LaZn3AlTi3O12 (space group R-3); evGW0; theoretical band-gap energy 4.69 eV
Na₃Sr₂TaO₆ (space group C2/m, no. 12); DFT-r2SCAN; ρ 5.05 g/cm³; formation energy with respect to competing phases 22 meV atom⁻¹; crystal binding energy relative to isolated atoms 5.30 eV per atom
NbSi₂ (space group Ccce, no. 68); DFT-PBEsol; compression modulus 187 GPa; vs experiment: NbSi2 (P6222): bulk modulus 191.5 GPa (single crystal, resonant ultrasound spectroscopy)
AlV₂Se₄ (space group P1̄, no. 2); r2SCAN+rVV10; compression modulus 74 GPa
Zn₂Sn₃Ta₂O₁₃(100) surface (space group P2₁/c, no. 14); DFT-r2SCAN; surface energy γ 0.80 J/m²
ZnBe₃O₄ (space group I4̄2m, no. 121); DFT-r2SCAN; ΔHf -2.56 eV per atom
K₂Dy₄Cu₄S₉ (space group C2/m, no. 12); DD-RSH-CAM (remark: 4f levels left out); offset of the lowest direct gap above the band gap calculated with DD-RSH-CAM 0.26 eV
Hf₂NbC₃ (space group P6₃/mmc, no. 194); DFT-r2SCAN; ρ 10.96 g/cm³; formation energy with respect to competing phases 168 meV atom⁻¹; crystal binding energy relative to isolated atoms 7.79 eV per atom; electronic DOS g(EF) 0.30 per eV per atom